Computed values

(150) Nd₂Rh₄Sn₃ surface (Cmce, no. 64)
functional: r²SCAN
vacuum work function: 3.76 eV

Mg₃S₄Zn (P4̄3m, no. 215)
functional: r²SCAN
mean atomic volume: 21.9 Å3/atom

CdZn4Te5 (I-4m2)
functional: Boltzmann equation in r²SCAN+rVV10
off-diagonal share of the lattice thermal conductivity at 300 K from r2SCAN Boltzmann transport: 1.83 %
lattice thermal conductivity anisotropy κ_max/κ_min at 300 K (dispersion-corrected r2SCAN): 1.6
κ_lat along the lowest-conductivity axis (T = 300 K, r2SCAN+rVV10): 4.61 W/m-K
r2SCAN+vdW average phonon linewidth-to-frequency ratio at 300 K: 1.3 %
average lattice thermal conductivity at 300 K from the Boltzmann transport equation with r2SCAN: 6.46 W/m-K

russellite Bi₂O₆W
functional: r²SCAN
E_form: -1.84 eV atom⁻¹
observed: formation enthalpy -1.659 eV/atom (oxide-melt solution calorimetry)

(112̄0) 27R-CSi surface (R3m, no. 160)
functional: r²SCAN
surface energy γ: 3.06 J/m^2
observed: CSi (hexagonal, P63mc): mean surface energy 3 J/m²

Ti2GaC MAX phase (P63/mmc)
functional: r²SCAN
λ⟨ω²⟩ (r2SCAN, with any SOC correction): 283 meV²
ω_log (r2SCAN, with any SOC correction): 27.5 meV

K₃NaSe₈Sn₃ (P4/nbm, no. 125)
functional: r²SCAN+rVV10, calibrated
IS (119Sn): 1.60 mm/s

Cu₂NpS₅Sr₂ (C2/m, no. 12)
functional: r²SCAN
shear modulus μ: 31 GPa
Young's modulus: 79 GPa

AgAsIn₂Te₂ (I4̄m2, no. 119)
functional: r²SCAN+rVV10
E_form: -0.33 eV atom⁻¹

epsilon-Ag₂O₁₁V₄
functional: r²SCAN
E_form: -2.12 eV atom⁻¹

Ca₃Ga₄ (Immm, no. 71)
functional: r²SCAN with the coupling to phonons
Sommerfeld coefficient γ (r2SCAN, SOC-corrected where applicable): 12.43 mJ/(mol K²)

CaGe₃Mg₂Ni (C2/m, no. 12)
functional: Meep, on r²SCAN
photomask dense-line image contrast: 92.9 %
reticle-induced offset in best focus between two pitches: 12.9 nm

AgIn₄Sr (Cmcm, no. 63)
functional: r²SCAN with the coupling to phonons
Sommerfeld coefficient γ (r2SCAN, SOC-corrected where applicable): 6.81 mJ/(mol K²)

Ca3Tm2Ge3O12 (Ia-3d)
functional: r²SCAN
remark: 4f moments left out
magnetization M: 0.00 μB/atom

Al₂Te₄Zn (I4̄, no. 82), temperature: 300
functional: Boltzmann equation in PET-MAD, on a structure that the potential relaxed and DFT didn't
wave-like tunneling fraction of κL at 300 K from the Boltzmann transport equation with a machine learning potential: 0.56 %
4ph share of the total scattering rate of heat-carrying phonons at 300 K (phonon BTE with an ML potential): 8.2 %
mean free path above which phonons carry half of the heat at 300 K (Boltzmann transport, machine-learned potential): 107.5 nm
lattice thermal conductivity along the a axis at 300 K from the Boltzmann transport equation with a machine learning interatomic potential: 6.42 W/m-K
κph,b (300 K, MLIP + BTE): 6.42 W/m-K
c-axis lattice thermal conductivity at 300 K from the Boltzmann transport equation with a machine-learned potential: 7.06 W/m-K

ZnGaAsS (R3m)
functional: r²SCANh
computed minimum direct energy gap: 2.05 eV
computed band gap with SOC: 1.94 eV
ρ_calc: 4.74 g cm⁻³
ΔE vs. competing phases: 40 meV/atom

LiO₅V₂ (Pmn2₁, no. 31)
functional: HSE06, on the structure from r²SCAN+U
optical permittivity ε_opt: 4.11

HgMg₃Te₄ (P4̄3m, no. 215)
functional: AMSET without the carriers' screening of phonons (r²SCAN's bands fitted to HSE06's, with spin-orbit coupling)
AMSET-calculated electron mobility μe at 600 K: 68 cm²/(V s)
AMSET power factor at 600 K and optimal electron doping: 5.6 μW/(cm K²)
n-type Seebeck coefficient S (10¹⁹ cm⁻³, 600 K, AMSET): -222 μV K⁻¹
zT_max (n-type, 600 K, assumed κ_lat): 0.26
AMSET electron mobility along the second-best axis at 600 K: 68 cm²/(V s)
polar optical phonon scattering rate of electrons in the pure crystal at 600 K: 132.7 per ps

(110) Al₂SiTe surface (I4̄2d, no. 122)
functional: r²SCAN
ionisation energy: 5.14 eV

Nd2Zn6Ge3 (P-62m), wavelength: 918, thickness: 10
functional: r²SCAN, from the optical spectrum
ħω_p (Drude): 1.86 eV

ZnGaPS (R3m)
functional: HSE
computed minimum direct energy gap: 2.85 eV

InRb₂Te₂ (P2₁/c, no. 14)
functional: DD-RSH-CAM with spin-orbit coupling
computed energy gap: 1.94 eV

(110) B₂BaGa₂O₇ surface (Cmcm, no. 63)
functional: r²SCAN
ionisation energy: 6.57 eV

O₂SeY₂ (P3̄m1, no. 164)
functional: PBEsol, with HSE06's band energies
n-type weighted mobility μn(md*/m0)^(3/2): 51 cm²/(V s)
product of the hole mobility and the 3/2 power of the relative DOS effective mass: 30 cm²/(V s)
μh ⊥ c (tetragonal, trigonal or hexagonal): 45 cm²/(V s)
c-axis electron mobility (tetragonal, trigonal or hexagonal): 46 cm²/(V s)
ambipolar mobility: 39.3 cm²/(V s)

(311̄) CaCl₂N₂Sr₃ surface (Cm, no. 8)
functional: r²SCAN
surface energy γ: 0.50 J/m^2

CuGeLu₃Se₇ (P6₃, no. 173)
functional: r²SCAN+rVV10
E_form: -1.38 eV atom⁻¹

Heusler Co₂FeGa
functional: r²SCAN+DMFT at 600 K with a fixed double counting, paramagnetic, with an assumed rate for phonons
DMFT-calculated specific electrical resistance at 600 K: 201 μΩ-cm
thermoelectric power calculated within DMFT at 600 K: -17.7 μV K⁻¹

CuO₃Ta (R3̄c, no. 167), temperature: 300
functional: r²SCAN
κL along the highest-κ direction at 300 K (r2SCAN, BTE): 4.86 W/m-K
isotope-pure κph at T = 300 K, averaged over directions (BTE, r2SCAN): 4.53 W/m-K
τ_4ph⁻¹/τ_tot⁻¹ for heat-carrying modes (r2SCAN-BTE, T = 300 K): 19.9 %
cutoff MFP giving half of the total lattice thermal conductivity at 300 K by the BTE with the r2SCAN meta-GGA: 6.7 nm
lattice thermal conductivity along the a axis at 300 K from the Boltzmann transport equation with r2SCAN: 4.35 W/m-K
b-axis lattice thermal conductivity at 300 K from the Boltzmann transport equation with r2SCAN: 4.35 W/m-K

AsInSeZn (Pmn2₁, no. 31)
functional: HSE
computed energy gap: 1.05 eV

beta-Mg₂O₇P₂ (C2/m, no. 12)
functional: r²SCAN
ρ_calc: 3.17 g cm⁻³
ΔE vs. competing phases: -18 meV/atom
cohesion energy: 5.49 eV atom⁻¹
observed: Mg2O7P2 (monoclinic, P21/c): density 3.06 g/cm³

Ba₃CdNb₂O₉ (P3̄m1, no. 164)
functional: r²SCAN
bulk modulus: 141 GPa

CaO₃Sn₂ (Pnma, no. 62)
functional: HSE06+D3
computed energy gap: 1.98 eV